Pb₂SSe, two-dimensional structure, -1.5% equibiaxial in-plane strain by PBE0@PBE (remark: doubtful) -> electron affinity 2.5 eV
Ag₃Sb (space group #187), -2% (0001) biaxial strain by AM05 -> volume 19 Å³ per atom [experiment: unstrained Ag3Sb (Pmm2): volume 18.93 Å³/atom (diffraction)]